Computed values

crystal, space group, system, expt., theory, result
MgCdHgS3, P3m1, -, -, revPBE, V/N 26.0 A^3/atom
bcc Au, -, -, Au (Fm-3m): volume = 16.96 Å³/atom (diffraction), LAK, V/N 19.4 A^3/atom
RuFeTe4, No. 10, -, -, LDA, incompressibility 123 GPa
ScCu2InS4, I-4, "+1.5% biaxial strain in the (100) plane, other dimensions held", -, GGA-PBEsol, mean nearest-neighbour (NN) spacing 2.359 Å; minimum first-shell coordination distance d_min of S 2.317 Å; first-shell S bond distance (max.) 2.494 Å